Calculated properties

| formula | space group | system | method | remark | result | measured |
|---|---|---|---|---|---|---|
| LiCu2F5 (lithium copper fluoride) | No. 63 | +2.4% uniaxial strain along [001] | GGA-PBEsol | - | maximum first-shell bond length around fluorine 2.129 angstrom; average lateral strain -0.575 % | - |
| intermetallic EuFe2Al10 | No. 63 | - | PBE+U | - | average volume per atom 16.0 Å^3/atom | - |
| CdSe (cadmium selenide) | No. 225 | - | PET-OMAD-S (machine-learned potential) | - | longitudinal acoustic velocity (polycrystalline average) 3.868 km s⁻¹; isotropic aggregate V_S 2.064 km s⁻¹; Debye temperature (elastic) 243.8 K | CdSe (P63mc): longitudinal speed of sound 3.86 km/s (single crystal, 300 K, piezoelectrically active mode), transverse speed of sound 1.54 km/s (single crystal, 300 K, piezoelectrically active shear mode), Debye temperature 181 K |
| In4GaSb5 (indium gallium antimonide) | No. 160 | - | vdW-DF | - | ΔH_f -0.15 eV per atom | - |
| intermetallic Fe6CuSn4 | No. 166 | - | PET-OMat-S (machine-learned potential) | - | shear modulus (VRH average) 20.43 GPa; Young's modulus (Voigt–Reuss–Hill average) 57.01 GPa; elastic constant C11 123.2 GPa; elastic constant C12 72.41 GPa; elastic constant C13 60.56 GPa; elastic constant C33 194.2 GPa | - |
| CrOF | - | two-dimensional (2D) nanosheet | GGA-PBEsol | - | lowest optical phonon frequency at Γ (imaginary shown as negative) 139.9 1/cm | - |
| NaBiO3 (sodium bismuth oxide) | No. 12 | - | HSE06@PBE | - | theoretical electronic band gap 2.58 eV | NaBiO3 (R-3): band gap 2.6 eV |
| Si3C2Ge | I-4m2 | +0.8% uniaxial strain along [110] | GGA-PBEsol | - | density of states N(E) averaged over approximately E_F ± 0.2 eV 0.197 states/eV per atom | - |
| KRbFBr | Pmmm | - | GGA-PBE | - | theoretical electronic band gap 4.60 eV | - |
| InGa3S4 (indium gallium sulfide) | No. 156 | - | HSE06@PBE | - | theoretical electronic band gap 2.10 eV | - |
| SbFeO3 | No. 160 | - | vdW-DF-C09 | not the ground state | theoretical electronic band gap 0.00 eV | - |
| AlCl3 (aluminum chloride) | No. 12 | +1% uniaxial strain along [010], other dimensions held | PET-OMAD-S+D3(BJ) (machine-learned potential) | - | energy difference ΔE with respect to the unstrained lattice 0.486 meV/atom; uniaxial stress (+ tensile, − compressive) 0.739 GPa | - |
| GaAl2P3 (gallium aluminum phosphide) | No. 119 | - | MACE-MPA-0 (machine-learned potential) | - | average volume per atom 20.8 Å^3/atom | - |
| PbI4 | P-43m | - | r2SCAN+D3(BJ) | - | density of states N(E) averaged over approximately E_F ± 0.2 eV 0.744 states/eV per atom | - |
| intermetallic HfTa3 | No. 65 | -3% uniaxial strain along [001] | WC | - | density of states N(E) averaged over approximately E_F ± 0.2 eV 1.480 states/eV per atom | - |
| Hg2SSe | No. 156 | -1.2% biaxial strain in the (0001) plane | Stillinger-Weber (force field) | - | energy difference ΔE with respect to the unstrained lattice 2.394 meV/atom; average in-plane normal stress (+ tensile, − compressive) -1.215 GPa | - |
| Ca6CAs2Te | No. 123 | - | MS2 | doubtful: it includes the strain energy of another functional's geometry | ΔH_f -0.30 eV per atom | - |
| Ba2RuTaO6 (barium ruthenium tantalum oxide) | No. 225 | - | GGA-PBE | - | density of states N(E) averaged over approximately E_F ± 0.2 eV 0.345 states/eV per atom; spin polarization P close to the Fermi level -82.79 %; largest atomic spin magnetic moment 0.737 μB | - |
| SiSe2 | Ibam | -1.5% biaxial strain in the (100) plane | PBE+D3(BJ) | - | average volume per atom 26.4 Å^3/atom | unstrained SiSe2 (Ibam): volume 28.28 Å³/atom (diffraction) |
| Ca3AsSb | No. 25 | - | LAK | doubtful | reciprocal of the direction-averaged inverse hole effective mass 1.600 m_e | - |
| cubic LaAlO3 | No. 221 | +1% biaxial strain in the (111) plane | r2SCAN meta-GGA | - | lowest optical phonon frequency at Γ (imaginary shown as negative) 139.4 1/cm | - |
| Ga3AlN2AsP | No. 8 | +1.5% biaxial strain in the (010) plane | DFT-LDA | - | theoretical electronic band gap 0.00 eV | - |
| PdO | P63mc | - | MACE-MPA-0 (machine-learned potential) | - | relative total energy (P42/mmc phase taken as zero) 441.5 meV/atom | - |
| CrCoSi6P6 | No. 4 | - | GGA-PBE | - | theoretical band gap on the k-point mesh, which may exceed the true gap (0 if below 0.1 eV) 0.39 eV | - |